Simulation summary

- MgZnTe2(11-20) surface (P3m1), 8.8 Å film: HSE06@PBE calculated band gap 3.07 eV
- antiperovskite Ca3PbO: HSE06 calculated band gap 0.35 eV
- IrNiSi2 (Pmn21), (100) surface, 5.2 Å film: LDA calculated band gap 0.00 eV
- As2Sb2SeTe2S3, nanosheet: HSE06@PBE calculated band gap 0.49 eV
- Ru2GeSi (P21): HSE06 (remark: doubtful: the step to a band edge, which was taken from another method's bands, may not hold here) calculated band gap 0.63 eV [measured: RuSi0.5Ge0.5 (alloy, P213): band gap 0.2 eV (electrical transport)]
- CoCu(001) surface (P2/m), 18.2 Å film: WC calculated band gap 0.00 eV
- Ga5AlN6(10-10) surface (P31m), 9.6 Å film: r2SCAN calculated band gap 2.30 eV
- MgCd2Zn2Te5(11-20) surface (R3m), 8.9 Å film: LDA calculated band gap 1.79 eV